First-principles data

Measurements on Ca (Fm-3m) find a longitudinal speed of sound of 4.39 km/s, a transverse speed of sound of 2.49 km/s and a Debye temperature of 234 K (calorimetric, low-temperature limit, T to 0 K). GGA-PBEsol gives fcc Ca a longitudinal speed of sound of 4.12 km/s, a transverse speed of sound of 2.18 km/s and a Debye temperature of 206 K. Experimentally, BiTaO4 (P-1) has a band gap of 3.06 eV (powder, UV-vis diffuse reflectance). r²SCAN0 gives BiTaO4 in Pnna (on the r2SCAN structure) a computed least direct gap of 5.53 eV. As measured, Y3Al5O12 (Ia-3d) has a refractive index of 1.834 (garnet, single crystal, at 589 nm). r²SCAN0 gives YAG (Y3Al5O12) in Ia-3d (remark: of the electrons alone, at long wavelengths) a refractive index of 1.78 and a birefringence of 0.000. Experimentally, AlCuS2 (I-42d) has a volume of 18.57 Å³/atom (diffraction). OFR2 predicts that chalcopyrite AlCuS₂ has a volume of 18.1 Å³/atom. B3LYP gives cristobalite-type BO₄P in I4̄ a computed band gap of 9.59 eV. revTPSS predicts that Cl₃Ga in C2/m has a lattice constant a of 13.745 Å, a lattice constant b of 8.161 Å, a lattice constant c of 8.141 Å and a cell angle β of 129.94 degrees. When Rh3Th (Pm-3m) is measured, the formation enthalpy is -241 kJ/mol (high-temperature direct synthesis calorimetry). optB88-vdW predicts that Rh₃Th in Pm3̄m has an energy of formation of -0.73 eV/atom. As measured, AgZr (P4/nmm) has a = 3.468, c = 6.603 Å (diffraction). BLYP predicts that B11 AgZr has a lattice constant a of 3.554 Å and a lattice constant c of 6.743 Å. Experiment gives PbS (Fm-3m) a band gap of 0.4 eV (bulk). G0W0@HSE06 gives galena (PbS) (geometry: r2SCAN-rVV10) a computed band gap of 1.00 eV. In the lab, AlP (F-43m) shows a Debye temperature of 687 K (300 K). r²SCAN+rVV10 gives B3 AlP a longitudinal speed of sound of 8.24 km/s, a transverse speed of sound of 4.66 km/s and a Debye temperature of 560 K. As measured, AlSc2 (P63/mmc) has a = 4.888, c = 6.166 Å (Ni2In type, powder, X-ray diffraction). r²SCAN+D3 predicts that AlSc₂ in P6₃/mmc has a lattice constant a of 4.861 Å and a lattice constant c of 6.122 Å. Measurements on Ag (Fm-3m) find a shear modulus of 30.3 GPa (fcc), a Young's modulus of 76 GPa (fcc), a Poisson's ratio of 0.36 (polycrystalline average), a C11 of 120 GPa (fcc, single crystal, 298 K) and a C12 of 90.7 GPa (single crystal). PBE+D3 predicts that Ag in Fm-3m has an isotropic shear modulus of 35.1 GPa, an isotropic Young's modulus of 95.3 GPa, an isotropic Poisson's ratio of 0.358, an elastic constant C11 of 136 GPa, an elastic constant C12 of 99.3 GPa and an elastic constant C13 of 99.3 GPa. Experimentally, ClO3Rb (R3m) has a volume of 17.51 Å³/atom (diffraction). optB86b-vdW predicts that ClO₃Rb in R3m has a volume of 17.1 Å³/atom. OFR2, Reuss's bound, as under hydrostatic pressure predicts that NbSe₃ in P2₁/m has a bulk modulus of 31 GPa. revTPSS gives tetragonal Na₃PS₄ in P4̄2₁c an energy of formation of -0.95 eV/atom. Measurements on GaRh (Pm-3m) find a volume of 13.55 Å³/atom (diffraction). r²SCAN predicts that CsCl-type GaRh has a volume of 13.6 Å³/atom.